Crystal	Symmetry	Case	Method	Remark	Result	expt.
FeBi2Se4	R-3m	-	rev-vdW-DF2	-	lattice constant a 4.023 angstrom; c-axis lattice parameter 38.32 angstrom; ρ 7.323 g/cm³; average nearest-neighbor distance ⟨d_NN⟩ 2.770 angstrom; average spacing between adjacent layers 12.77 angstrom	-
silver(I) sulfide	Pn-3m	-	SevenNet-l3i5 (machine-learned potential)	-	atomic volume 26.9 Å³ per atom	Ag2S (P21/c): volume 18.95 Å³/atom (diffraction)
IrCo2	Immm	(100) surface, 5.1 Å film	PBEsol	doubtful	average nearest-neighbor distance ⟨d_NN⟩ 2.404 angstrom; z_max − z_min of the slab's atomic positions 3.552 angstrom; minimum distance between any two atoms 2.394 angstrom	-
NaLiI6O16	P-4	-	r2SCAN	doubtful	direction-averaged hole mass m_h (harmonic mean) 2.928 m_0	-
Hf2CS	R-3m	-	PBE	-	lattice constant a 3.407 angstrom; c-axis lattice parameter 18.02 angstrom	-
Li2ScBiS4	C2/m	-	MACE-MPA-0 (machine-learned potential)	-	wavenumber of the lowest-lying optical phonon at the Brillouin zone centre (negative if imaginary) 65.61 1/cm	-
cinnabar-type HgSe	P3121	-	HSE06@PBE	-	calculated E_g^dir 1.662 eV	HgSe (F-43m): band gap 0.0 eV (zero-gap material)
rhombohedral elemental antimony	R-3m	-	PBEsol	-	atomic volume 29.8 Å³ per atom	volume 29.99 Å³/atom (78 K, diffraction)